Fe2TeO6 (P42/mnm): calculated and measured properties

Lattice constant a: calculated: PBEsol 4.429 Å; PBE+U 4.67 Å; r2SCAN 4.627 Å | experiment: 4.601 Å (trirutile); 4.606 Å (diffraction)
Volume: calculated: PBEsol 9.782 Å³/atom; r²SCAN+U+rVV10 10.73 Å³/atom; r²SCANh 10.66 Å³/atom; PBE 11.1 Å³/atom; r²SCAN+rVV10 10.67 Å³/atom; r2SCAN 10.75 Å³/atom; PBE+U 11.16 Å³/atom; SevenNet-0 (machine-learned potential) 11.17 Å³/atom; r²SCAN+U 10.81 Å³/atom | experiment: 10.71 Å³/atom (diffraction); 10.69 Å³/atom (diffraction)
Lattice constant c: calculated: PBEsol 8.976 Å; PBE+U 9.212 Å; r2SCAN 9.093 Å | experiment: 9.087 Å (trirutile); 9.081 Å (powder, diffraction); 9.092 Å (diffraction)
Highest zone-center phonon (calculated without LO-TO splitting): calculated: r²SCAN+U 762 cm⁻¹ | experiment: 785 cm⁻¹ (inverse trirutile, ceramic, Raman spectroscopy)